DFT results

At the r²SCAN+D3(BJ) level, AlB3N4 (Imm2) (remark: doubtful) shows a hole conductivity effective mass (directional harmonic mean) of 1.143 m_e.

According to DFT (PBEsol), Ga3SbN4 (Amm2) (on the lattice of Ga3AlN4) has a density of states within about 0.2 eV of the Fermi energy of 0.255 states/eV per atom.

According to DFT (PBEsol), body-centered cubic Mo has a density of states within about 0.2 eV of the Fermi energy of 0.630 states/eV per atom and an average band velocity magnitude at E_F of 7.748 10⁵ m/s.

At the DFT (r2SCAN) level, MgCdSn2O6 (Cm) shows an average electron effective mass of 0.25 m_e.

According to PET-OMat-S (machine-learned potential), Mg3Cd3Zn2S8 (C2/m) (at 1.5 GPa) has an atomic volume of 18 Å3/atom.

According to HSEsol, an atomically thin sheet of Sc2Se2Te has an electron affinity (EA) of 4.4 eV.

At the Stillinger-Weber (force field) level, wurtzite HgSe shows an atomic volume of 28 Å3/atom. In experiments on HgSe (F-43m), the volume is 27.98 Å³/atom (diffraction).

According to DFT (LDA), Ga4PSb3 (Amm2) (remark: doubtful: it includes the strain energy of another functional's geometry) has a heat of formation of -0.1 eV per atom.